First-principles data

Crystal  Symmetry  Case  Method  Remark  Result  experiment
Mn2SeSO8  Amm2  spins ferromagnetic  rSCAN  -  highest spin moment of any atom 4.476 Bohr magnetons  -
ScGaAlN3  I4mm  -  MACE-MPA-0 (machine-learned potential)  -  lowest zone-center optical phonon frequency (negative if imaginary) -107.5 cm-1  -
Ga2PAs  No. 156  fixed Al2PAs cell  GGA-PBEsol  -  hole effective mass mh* harmonically averaged over directions 0.152 m_0  -
Li2BiAsF12  P-1  -  SevenNet-l3i5 (machine-learned potential)  -  Hill-averaged shear modulus GH 12.96 GPa; VRH-averaged elastic modulus E 30.65 GPa; Poisson's ratio νH in the Hill approximation 0.182; aggregate compressional wave velocity VP 2.914 km s⁻¹; speed of sound (shear waves, polycrystal) 1.816 km s⁻¹; Debye temperature derived from elastic moduli 247.9 K  -
HfSiO4  F-43m  -  HSE  doubtful: the step to a band edge, which was taken from another method's bands, may not hold here  calculated minimum vertical band gap 7.214 eV  -
B2 TiRu  -  pressure: 3 GPa  GGA-PBEsol  -  lattice parameter along the a axis 3.032 Å; density 8.874 g/cm³; nearest-neighbor distance averaged over all atoms 2.626 Å; shortest Ru–X distance (X in the first shell) 2.626 Å; longest Ru–X distance (X = first-shell neighbor) 2.626 Å; volumetric change -1.248 %  TiRu (B2, Pm-3m) at ambient pressure: a = 3.067 Å
C15 ZrZn2  -  -1% [001] uniaxial strain  PET-OMat-S (machine-learned potential)  -  cell volume per atom 16.9 A^3/atom  unstrained ZrZn2 (Fd-3m): volume 16.86 Å³/atom (diffraction)
Pt3Pd4NiSi8  Pm  -1.5% uniaxial strain along [100]  LDA  -  density of states N(E) averaged over approximately EF ± 0.4 eV 0.261 states/eV per atom; energy relative to the unstrained structure 1.921 meV atom⁻¹; uniaxial stress (tension positive) -2.931 GPa  -